Simulation summary

Sc3InAl2N6 [Cm]; DFT-PBEsol (remark: without LO-TO splitting); maximum zone-center phonon frequency (no LO-TO splitting) 701 cm-1
GeSi<sub>2</sub> [No. 44], +1.6% equibiaxial strain in (001), other strain components zero; Tersoff (force field) (remark: without LO-TO splitting); maximum zone-center phonon frequency (no LO-TO splitting) 491 cm-1
ordered CsSnCl<sub>1.5</sub>Br<sub>1.5</sub> [No. 115]; MACE-MPA-0 (machine-learned potential) (remark: without LO-TO splitting); maximum zone-center phonon frequency (no LO-TO splitting) 211 cm-1
SrS [No. 225], lattice fixed to that of SrSe; PBE+D3 (remark: without LO-TO splitting); maximum zone-center phonon frequency (no LO-TO splitting) 135 cm-1; vs experiment: unstrained SrS (Fm-3m): zone-centre TO phonon 185 cm⁻¹
LiAgAuSn [F-43m]; DFT-PBEsol (remark: without LO-TO splitting); maximum zone-center phonon frequency (no LO-TO splitting) 290 cm-1
NaLaS<sub>2</sub> [No. 166]; DFT-PBEsol (remark: without LO-TO splitting); maximum zone-center phonon frequency (no LO-TO splitting) 241 cm-1
3R-MoSe2 [R3m], -2% biaxial strain in the (0001) plane; PBE+D3(BJ) (remark: without LO-TO splitting); maximum zone-center phonon frequency (no LO-TO splitting) 351 cm-1; vs experiment: MoSe2 (bilayer, P63/mmc): highest zone-centre phonon 354 cm⁻¹ (few layers, 2 layers, 4 K, near-resonant Raman)
NbW<sub>2</sub>Al [No. 225]; SevenNet-l3i5 (machine-learned potential) (remark: without LO-TO splitting); maximum zone-center phonon frequency (no LO-TO splitting) 331 cm-1
PbZnO<sub>2</sub> [No. 129], +1% (001) biaxial strain; DFT-PBEsol (remark: without LO-TO splitting); maximum zone-center phonon frequency (no LO-TO splitting) 522 cm-1
ordered ZnS<sub>0.5</sub>Se<sub>0.5</sub> [No. 156], +2% equibiaxial strain in (0001), other strain components zero; DFT (LDA) (remark: without LO-TO splitting); maximum zone-center phonon frequency (no LO-TO splitting) 307 cm-1
tetragonal InTe [I4/mcm], -2.25% uniaxial strain along [110], other dimensions held; DFT-PBE (remark: without LO-TO splitting); maximum zone-center phonon frequency (no LO-TO splitting) 178 cm-1
ScOCl [No. 129]; DFT-r2SCAN (remark: without LO-TO splitting); maximum zone-center phonon frequency (no LO-TO splitting) 625 cm-1
RuRhAl [No. 47]; SevenNet-0 (machine-learned potential) (remark: without LO-TO splitting); maximum zone-center phonon frequency (no LO-TO splitting) 401 cm-1
WCo<sub>7</sub> [No. 123]; SevenNet-l3i5 (machine-learned potential) (remark: without LO-TO splitting); maximum zone-center phonon frequency (no LO-TO splitting) 246 cm-1
CaTiO<sub>2</sub>Se [No. 156]; MACE-MPA-0 (machine-learned potential) (remark: without LO-TO splitting); maximum zone-center phonon frequency (no LO-TO splitting) 546 cm-1
MoSeTe, two-dimensional crystal, ε<sub>biax</sub> = +0.5% in plane; DFT-PBE (remark: without LO-TO splitting); maximum zone-center phonon frequency (no LO-TO splitting) 314 cm-1
ordered Sn<sub>0.5</sub>Ge<sub>0.5</sub> [No. 186], +2.4% equibiaxial strain in (11-20), other strain components zero; PET-OMAD-S (machine-learned potential) (remark: without LO-TO splitting); maximum zone-center phonon frequency (no LO-TO splitting) 213 cm-1
PaIr3 [Pm-3m], +2.4% biaxial strain in the (001) plane; DFT-PBEsol (remark: without LO-TO splitting); maximum zone-center phonon frequency (no LO-TO splitting) 166 cm-1
TiIn [No. 123]; DFT-r2SCAN (remark: without LO-TO splitting); maximum zone-center phonon frequency (no LO-TO splitting) 236 cm-1
WSSe, two-dimensional crystal, ε<sub>biax</sub> = -2% in plane; GFN1-xTB (tight binding) (remark: without LO-TO splitting); maximum zone-center phonon frequency (no LO-TO splitting) 432 cm-1
SnI<sub>2</sub>, two-dimensional crystal; DFT-PBEsol (remark: without LO-TO splitting); maximum zone-center phonon frequency (no LO-TO splitting) 149 cm-1
ZrS<sub>2</sub>, two-dimensional crystal, ε<sub>biax</sub> = -1% in plane; DFT-PBE (remark: without LO-TO splitting); maximum zone-center phonon frequency (no LO-TO splitting) 341 cm-1
anatase TiO<sub>2</sub>; DFT-PBEsol (remark: without LO-TO splitting); maximum zone-center phonon frequency (no LO-TO splitting) 621 cm-1; vs experiment: highest zone-centre phonon 639 cm⁻¹ (anatase, powder, Raman)
ordered Hg<sub>0.5</sub>Cd<sub>0.5</sub>Se [No. 156], pressure: 3 GPa; Stillinger-Weber (force field) (remark: without LO-TO splitting); maximum zone-center phonon frequency (no LO-TO splitting) 261 cm-1